[HSE06@PBE] t-Se: theoretical electronic band gap = 1.0 eV; vs lab value: band gap = 1.8 eV (0 K)
[GGA-PBE] TaTiC2 (No. 166), uniaxial [0001] strain of +2%, laterally clamped: theoretical electronic band gap = 0.0 eV
[DFT-LDA] TaScO4 (No. 65), pressurized to 15 GPa: theoretical electronic band gap = 2.5 eV
[GGA-PBEsol] PdTe2 (No. 164), pressurized to 1 GPa: theoretical electronic band gap = 0.0 eV; vs lab value: PdTe2 (P-3m1) at ambient pressure: band gap = 0 eV (a metal, no gap)